Task: estimate the PW91 result for AlNi$_{2}$As (Pmc2$_{1}$) (biaxially strained by +1% in the (100) plane).
Answer: calculated electronic band gap 0.00 eV

Task: estimate the DFT (r2SCAN) result for Nb3Ru2Al7 (Fmmm) (-0.5% biaxial strain in the (100) plane).
Answer: calculated electronic band gap 0.00 eV

Task: estimate the LDA (VWN) result for CuPt-ordered In$_{0.5}$Ga$_{0.5}$Sb (biaxially strained by -1.5% in the (0001) plane).
Answer: calculated electronic band gap 0.00 eV
Measurements on unstrained In0.5Ga0.5Sb (alloy, F-43m) find a band gap of 0.43 eV.

Task: estimate the DFT-PBE result for HfZr3O8 (Amm2) (+1% uniaxial strain along [100]).
Answer: calculated electronic band gap 4.08 eV

Task: estimate the DFT (LDA) result for GeGa2Sb2Te7 (P-3m1).
Answer: calculated electronic band gap 0.00 eV

Task: estimate the hybrid DFT (HSE06) result for zinc-blende ZnTe (biaxially strained by +0.8% in the (001) plane).
Answer: calculated electronic band gap 1.89 eV
Experimentally, unstrained ZnTe (F-43m) has a band gap of 2.26 eV (298 K).

Q: What does GFN1-xTB (tight binding) give for AgCuBr2 (P3m1) (+0.5% biaxial strain in the (0001) plane)?
A: The calculated electronic band gap is 2.14 eV.

Q: What does PBEsol+SOC give for Ga$_{2}$La (P6/mmm)?
A: The calculated electronic band gap is 0.00 eV.
As measured, it has a band gap of 0 eV (a metal, no gap).

Task: estimate the revPBE result for MgZnO2 (P3m1).
Answer: calculated electronic band gap 1.86 eV
In experiments on MgZnO2 (alloy, P63mc), the band gap is 4.5 eV (film).

Task: estimate the DFT-PBEsol result for MnNb (Cmmm).
Answer: calculated electronic band gap 0.00 eV

Task: estimate the DFT-PBEsol result for NdMg$_{4}$Ca (F$\bar{4}$3m) (remark: not the ground state).
Answer: calculated electronic band gap 0.00 eV

Q: What does DFT-PBEsol give for C15 TaV2 (Fd-3m) (+1.6% uniaxial strain along [111])?
A: The calculated electronic band gap is 0.00 eV.
In experiments on unstrained TaV2 (C-15, Fd-3m), the band gap is 0 eV (a metal, no gap).

Q: What does hybrid DFT (HSE06) give for ordered AlP$_{0.5}$Sb$_{0.5}$ (R3m) (under 6 GPa)?
A: The calculated electronic band gap is 0.84 eV.

Task: estimate the HSE06@PBE result for Ga2SeS (P-6m2) (-0.8% uniaxial strain along [1-100]).
Answer: calculated electronic band gap 1.84 eV

Task: estimate the PBE+D3(BJ) result for ordered Ga$_{0.5}$Al$_{0.5}$Sb (P3m1) (biaxially strained by +1% in the (11$\bar{2}$0) plane) (remark: doubtful: the gap is so narrow that the bands may be crossed or inverted).
Answer: calculated electronic band gap 0.11 eV

Task: estimate the HSE06@PBE result for trigonal magnesium arsenide (biaxially strained by -1% in the (10$\bar{1}$0) plane) (remark: doubtful: the k-points may have missed a band edge, or a crossing of bands).
Answer: calculated electronic band gap 1.47 eV
In experiments on unstrained Mg3As2 (cubic, Ia-3), the band gap is 2.6 eV.